First-principles data

compound, space group, functional, remark, result, observed
orthorhombic potassium tetrathioantimonate, -, HSE06, -, theoretical Eg (direct) 3.40 eV, -
cadmium scandium sulfide CdSc₂S₄, No. 227, HSE06, -, theoretical Eg (direct) 1.97 eV; theoretical band gap including spin-orbit coupling 1.94 eV, band gap 2.3 eV (spinel)
proustite (silver orthothioarsenite), -, HSE06, -, theoretical Eg (direct) 2.59 eV; theoretical band gap including spin-orbit coupling 2.07 eV; mass density 5.17 g/cm^3; ΔE vs. competing phases 9 meV/atom, "smallest direct gap 2.17 eV (optical absorption), band gap 2.0 eV (approximate), density 5.55 g/cm³ (proustite, given as specific gravity)"
silver gallium tin sulfide AgGaSnS₄, No. 82, r²SCAN, -, theoretical Eg (direct) 1.95 eV, -
zinc beryllium telluride ZnBe₃Te₄, No. 215, HSE06, -, theoretical Eg (direct) 2.71 eV; theoretical band gap including spin-orbit coupling 2.40 eV, -
ScSbS3, P21/m, HSE06+D3, -, theoretical Eg (direct) 1.53 eV; mass density 3.96 g/cm^3; ΔE vs. competing phases 50 meV/atom, -
PrP₃O₉·5H₂O, No. 2, HSE06, 4f levels left out, theoretical Eg (direct) 7.48 eV, -
AgCuZnSnTe4, I-4, HSE06, -, theoretical Eg (direct) 0.41 eV, -
LiLuTeS, R3m, HSE06, -, theoretical Eg (direct) 3.00 eV, -
silver beryllium tin telluride Ag₂BeSnTe₄, No. 121, HSE06, -, theoretical Eg (direct) 0.31 eV; theoretical band gap including spin-orbit coupling 0.06 eV, -
garnet-type Ca₃Ge₃V₂O₁₂, -, HSE06, -, theoretical Eg (direct) 3.29 eV; theoretical band gap including spin-orbit coupling 3.29 eV, -
10H-carborundum, No. 156, HSE06, -, theoretical Eg (direct) 4.12 eV, "SiC (cubic, F-43m): smallest direct gap 6.0 eV (300 K)"
gallium aluminum nitride Ga₂AlN₃, No. 36, r2SCANh, -, theoretical Eg (direct) 3.98 eV; theoretical band gap including spin-orbit coupling 3.98 eV; mass density 5.26 g/cm^3; ΔE vs. competing phases 1 meV/atom, "Ga2AlN3 (alloy, P63mc): band gap 4.09 eV (film, photoluminescence peak)"
K2PtSe2, Immm, HSE06, -, theoretical Eg (direct) 2.63 eV, -
Bi1 Cl1 O2 Sn1, No. 107, HSE06+D3, -, theoretical Eg (direct) 2.35 eV; theoretical band gap including spin-orbit coupling 2.00 eV; mass density 7.36 g/cm^3; ΔE vs. competing phases 65 meV/atom, -
barium copper oxide Ba₃Cu₂O₅, No. 71, r2SCAN+U, -, theoretical Eg (direct) 1.53 eV, -
Si1 Te4 Zn2, No. 82, HSE06, -, theoretical Eg (direct) 1.78 eV; theoretical band gap including spin-orbit coupling 1.40 eV, -
sodium platinum carbide Na₂PtC₂, No. 164, HSE06, -, theoretical Eg (direct) 1.00 eV, -
tristrontium aluminate, No. 139, HSE06, -, theoretical Eg (direct) 3.87 eV, Sr3Al2O6 (Pa-3): band gap 6.3 eV
CaPb3Se4, Cmmm, HSEsol, -, theoretical Eg (direct) 0.85 eV; theoretical band gap including spin-orbit coupling 0.10 eV; mass density 7.31 g/cm^3; ΔE vs. competing phases 15 meV/atom, -
gadolinium aluminum sulfide Gd₃AlS₆, No. 36, HSE06, -, theoretical Eg (direct) 3.13 eV; theoretical band gap including spin-orbit coupling 3.10 eV, -
rubidium scandium fluoride RbScF₄, No. 63, HSE06, -, theoretical Eg (direct) 8.58 eV, -
aluminum tin telluride Al₂SnTe, No. 122, HSE06, -, theoretical Eg (direct) 1.73 eV, -
lanthanum silver magnesium fluoride LaAgMg₂F₈, No. 139, HSE06, -, theoretical Eg (direct) 5.18 eV, -